Simulation summary

Compound, Symmetry, Case, experimental value, Method, Result
CsCl-type LiAg, -, -, volume 15.90 Å³/atom (diffraction), r2SCAN+D4, volume 15.3 Å³ per atom
KScSTe, R3m, "+1.5% uniaxial strain along [11-20], other dimensions held", -, GGA-PBE, mean distance to the nearest neighbour 2.868 Å; shortest distance from S to its first shell of neighbours 2.665 Å; longest distance from S to its first shell of neighbours 2.691 Å
HfS3, P21/m, -, -, LDA, mean electron effective mass 0.61 electron masses
ordered Si₀.₅Ge₀.₅, Ama2, -, -, MS2, volume 21.4 Å³ per atom
TiMo, Pm-3m, -, -, PET-MAD-S 1.6 (machine-learned potential), energy relative to the Pmm2 structure 45.27 meV/atom
platinum monosilicide (PtSi), P6₃/mmc, -, "PtSi (Pnma): formation enthalpy -120 kJ/mol, or -0.62 eV/atom (298.15 K)", revTPSS, formation energy -0.56 eV per atom
PbFe₂O₃, P2₁/m, -, -, r²SCAN, largest spin moment on one atom 3.580 μB
TbNi2B2C, I4/mmm, -, -, LDA, density of states within about 0.2 eV of the Fermi level 1.845 states/eV per atom; spin polarisation near the Fermi level -78.58 %; largest spin moment on one atom 5.820 μB
Ca2CuO2Cl2, I4/mmm, "+2% biaxial strain in the (001) plane, other dimensions held", -, MS2, density of states within about 0.2 eV of the Fermi level 0.120 states/eV per atom
Fe9PtPdNi, Amm2, -3% biaxial strain in the (100) plane, -, GGA-PBEsol, longest distance from Fe to its first shell of neighbours 2.641 Å; strain normal to the (100) plane 4.704 %
cobaltous chromate (CoCrO₄), -, sheet, -, GGA-PBEsol, work function 7.30 eV
Ga₃AlAsSb₃, P3m1, -, -, MACE-MPA-0 (machine-learned potential), shear modulus (Hill average) 26.68 GPa; Young's modulus (Hill average) 68.42 GPa; elastic constant C11 88.15 GPa; elastic constant C12 37.79 GPa; elastic constant C13 27.86 GPa; elastic constant C33 108.3 GPa
2H delafossite silver aluminium oxide, -, +3% biaxial strain parallel to (0001), -, GGA-PBEsol, static dielectric constant 10.5
bismuth(I) iodide (BiI), P6₃/mmc, -, -, vdW-DF-cx, density of states within about 0.2 eV of the Fermi level 1.022 states/eV per atom; mean Fermi velocity 4.786 10⁵ m/s
AgCrSeTe, R3m, -, -, GGA-PBEsol, volume 26.2 Å³ per atom
InGa₆As₇, R3m, -, -, GGA-PBEsol, volume 23.5 Å³ per atom